Calculated properties

Q: What does r2SCAN give for Sr₂CuZnO₄ (space group P4/mmm) (+2% biaxial strain parallel to (001))?
A: The density of states within about 0.2 eV of the Fermi energy is 0.092 states/eV per atom, the elastic strain energy is 8.086 meV per atom and the avg. in-plane stress (+ = tension) is 3.923 GPa.

Task: estimate the r2SCAN result for SrRu2GeP (space group I4mm).
Answer: ρλ along the c-axis 12.96 10⁻¹⁶ Ω m²

Q: What does HSE06 give for BeCuAgGeSe₄ (space group I4̄)?
A: The enthalpy of formation is -0.42 eV/atom.

Task: estimate the r2SCAN result for white tin (elemental tin).
Answer: density of states within about 0.2 eV of the Fermi energy 0.444 states/eV per atom and Fermi-surface average of v_F 13.21 10⁵ m/s

Q: What does DD-r2SCANH give for Na₂TaBiO₆ (space group R3) ((0001) plane strained biaxially by +1.6%, remaining dimensions unchanged)?
A: The calculated electronic band gap is 2.92 eV.

Task: estimate the r2SCAN result for VW (space group Amm2) (on the lattice of TiW).
Answer: average nearest-neighbor distance ⟨d_NN⟩ 2.743 Å and ⟨d_NN⟩ (V site, 14-fold coordination) 2.934 Å

Q: What does PBEsol give for tantalum trialuminide (TaAl₃) (space group P4/mmm)?
A: The elastic Debye temperature θ_D is 339.9 K.

Q: What does HSE06 give for NiCu₃ (space group Pm3̄m) (constrained to the NiPt₃ lattice)?
A: The calculated electronic band gap is 0.00 eV.
In the lab, unstrained Cu0.75Ni0.25 (alloy, Fm-3m) shows a band gap of 0 eV (metallic, no gap).

Task: estimate the HSE06 result for anatase-type ZrO2 (space group I41/amd).
Answer: calculated direct band gap 5.799 eV
Experiment gives ZrO2 (monoclinic, P21/c) a smallest direct gap of 5.3 eV (electron energy loss spectroscopy).

Task: estimate the mBEEF result for MoVC (space group I4̄2d) (remark: doubtful: it includes the strain energy of another functional's geometry).
Answer: enthalpy of formation -0.21 eV/atom

Task: estimate the r2SCAN result for Rh₅Ni (space group P4/mmm) (uniaxial [001] strain of +1%).
Answer: average Poisson strain -0.327 %

Task: estimate the LDA result for ZrWNb₂N₄ (space group P3m1).
Answer: density of states within about 0.2 eV of the Fermi energy 0.415 states/eV per atom